First-principles data

## CuNi2Mo [Fm-3m]
PBE results
density of states N(E) averaged over approximately E_F ± 0.2 eV: 1.041 states/eV per atom
Fermi velocity averaged over the Fermi surface: 2.046 10⁵ m/s

## WHfSi [Ima2]
PBE results
volume: 16.5 A^3/atom

## BaCoSnS4 [I-4]
PBE results
enthalpy of formation: -0.75 eV per atom

## ordered SnS1.8Se0.2, 2D sheet, +1% equibiaxial in-plane strain
HSE06@PBE results
calculated lowest direct band-gap energy E_dir: 1.971 eV

## TiZrPb2O6 [Pmm2], uniaxial strain ε = -3% along [010]
SevenNet-0 (machine-learned potential) results
E(ε) − E(0): 4.627 meV atom⁻¹
tension-positive uniaxial stress: -3.095 GPa

## Cd3Ta [Pm-3m]
PBE results
density of states N(E) averaged over approximately E_F ± 0.2 eV: 0.385 states/eV per atom
Fermi velocity averaged over the Fermi surface: 5.202 10⁵ m/s

## Ni3PdGe2Si2 [Pm], uniaxial strain ε = -3% along [100]
TPSS results
calculated E_g: 0.00 eV

## MnHfBa2O6 [P4/mmm]
PBE results
remark: not the ground state
magnetization M: 0.30 Bohr magnetons per atom

## MoReS4 [P-3m1], at 2 GPa
PBE+D3(BJ) results
remark: doubtful
density of states N(E) averaged over approximately E_F ± 0.4 eV: 0.443 states/eV per atom

## FeCoPtNi [Pmmm], +1.5% shear strain between [010] and [100]
WC results
calculated E_g: 0.00 eV

## 1T-NiTe2 [P-3m1]
rev-vdW-DF2 results
calculated E_g: 0.00 eV
measured: band gap = 0 eV (a metal, no gap)

## Ni2Pd2GeSi3 [Pm], +1.5% (001) biaxial strain, out-of-plane dimension fixed
MACE-MPA-0 (machine-learned potential) results
E(ε) − E(0): 5.854 meV atom⁻¹
avg. in-plane stress (+ = tension): 4.322 GPa

## TiMgO3 [R3m]
MACE-MPA-0 (machine-learned potential) results
softest optical mode frequency at q = 0 (negative if unstable): -80.05 cm⁻¹

## Ga2Tl2SeTe3 [Cmmm]
PET-OMAD-S (machine-learned potential) results
compression modulus: 27 GPa

## W3TaGeSi7 [Cm], +4.5% strain along [010], no Poisson relaxation
PET-OMAD-S (machine-learned potential) results
E(ε) − E(0): 28.48 meV atom⁻¹
tension-positive uniaxial stress: 14.22 GPa

## ZnCdSSe [P3m1]
LDA results
hole conductivity effective mass (directional harmonic mean): 0.284 m0

## ordered Sn0.5Ge0.5Te [Cm]
r2SCAN results
remark: doubtful: it includes the strain energy of another functional's geometry
enthalpy of formation: -0.12 eV per atom

## ZrF4 [P2/c]
rev-vdW-DF2 results
remark: doubtful: it relaxed to a cell whose proportions differ from the given one's by over 8%
enthalpy of formation: -3.78 eV per atom
measured: ZrF4 (C2/c): formation enthalpy = -1912.5 kJ/mol (298 K)

## W2TaCN2 [Amm2]
WC results
density of states N(E) averaged over approximately E_F ± 0.2 eV: 0.330 states/eV per atom

## VTiTaC3 [I4mm], +1.6% biaxial strain in the (001) plane
r2SCAN results
density of states N(E) averaged over approximately E_F ± 0.2 eV: 0.431 states/eV per atom

## Zr2NS [R-3m]
SevenNet-0 (machine-learned potential) results
remark: without LO-TO splitting
highest Γ-point phonon frequency: 371 cm⁻¹

## ordered In0.5Ga1.5O3 [Cm], (100) biaxial strain, ε = +1.2%
vdW-DF-C09 results
effective mass of electrons: 0.16 m0

## RbNiPO4 [Pna21]
r2SCAN results
magnetization M: 0.29 Bohr magnetons per atom

## NaCsGeCl6 [F-43m], -0.8% biaxial strain in the (110) plane
HSE06@PBE results
calculated E_g: 2.79 eV

## ordered Hf0.25Ti0.75Si [Pmmm]
PBEsol results
lattice parameter along the a axis: 3.666 Å
length of lattice vector b: 4.266 Å
c: 7.606 Å
crystallographic density D_x: 6.065 g/cm³
mean nearest-neighbour (NN) spacing: 2.622 Å

## baddeleyite TiO2, (001) biaxial strain, ε = -1.6%
PET-OMat-S (machine-learned potential) results
volume: 9.8 A^3/atom
measured: unstrained TiO2 (P21/c): volume = 8.68 Å³/atom (diffraction)

## Mo3WNb3 [R3m]
r2SCAN results
enthalpy of formation: 0.32 eV per atom

## SnZrBa2O6 [P4/mmm], uniaxial strain ε = +2% along [110]
PBEsol results
volume: 14.4 A^3/atom

## 1T-FeCl2 [P-3m1], lattice fixed to that of FeBr2
rev-vdW-DF2 results
magnetization M: 1.33 Bohr magnetons per atom
measured: unstrained FeCl2 (R-3m): saturation moment per atom = 1.467 μB (single crystal, in a saturating field, 4.2 K, saturation magnetisation above the metamagnetic transition)

## 15R-SiC [R3m], -1.2% biaxial strain in the (0001) plane
PBEsol results
calculated lowest direct band-gap energy E_dir: 3.120 eV
measured: unstrained SiC (3C, F-43m): smallest direct gap = 6.0 eV (298 K)

## NbSiC2 [P3m1]
PBE results
remark: doubtful: the average over energy may be far from the value at the Fermi level itself, and can even change the other way
density of states N(E) averaged over approximately E_F ± 0.4 eV: 0.325 states/eV per atom

## InS [P-6m2]
PBE+D3(BJ) results
Voigt–Reuss–Hill shear modulus: 16.55 GPa
VRH-averaged elastic modulus E: 41.81 GPa
elastic modulus C11: 74.20 GPa
elastic modulus C12: 26.46 GPa
elastic modulus C13: 13.57 GPa